WMoB [P3m1]; DFT (PBEsol); E_form: -0.19 eV atom⁻¹
Na₃LiO₂ [Pn3̄m]; DFT (PBEsol); E_form: -1.31 eV atom⁻¹
HfSnSe₄ [I4̄]; DFT (PBEsol); E_form: -0.57 eV atom⁻¹
TiZrVC₂ [R3m]; DFT (PBEsol); E_form: -0.62 eV atom⁻¹
TiRuIrAl [F-43m]; DFT (PBEsol); E_form: -0.98 eV atom⁻¹
BaMg₂P₂ [P3̄m1]; SCAN (remark: doubtful: it includes the strain energy of another functional's geometry); E_form: -1.12 eV atom⁻¹
Ti₂NbTaN₄ [Cmmm]; DFT (r2SCAN); E_form: -1.52 eV atom⁻¹
LiHgAs [F4̄3m]; r²SCAN+rVV10; E_form: -0.37 eV atom⁻¹
LaAgSb₂ [P4/nmm]; DFT (PBEsol); E_form: -0.78 eV atom⁻¹
ZrTi₂C₃ [P3̄m1]; WC; E_form: -0.87 eV atom⁻¹
Cu₃OI [Pm3̄m]; MACE-MPA-0 (machine-learned potential); E_form: -0.07 eV atom⁻¹
NaNSiO [R3m]; MS2 (remark: doubtful: it includes the strain energy of another functional's geometry); E_form: -0.44 eV atom⁻¹
B2 TiRu; PET-OMat-S (machine-learned potential); E_form: -0.75 eV atom⁻¹ [experimental value: formation enthalpy = -154 kJ/mol (calorimetry)]
CsCl-type RuSi [Pm3̄m]; DFT (r2SCAN); E_form: -0.65 eV atom⁻¹ [experimental value: RuSi (phase not stated): formation enthalpy = -84.5 kJ/mol (298 K)]
Ba₄SeO₃ [Pm3̄m]; DFT (PBE); E_form: -2.16 eV atom⁻¹
Sr₂NH [R3̄m]; vdW-DF2; E_form: -1.04 eV atom⁻¹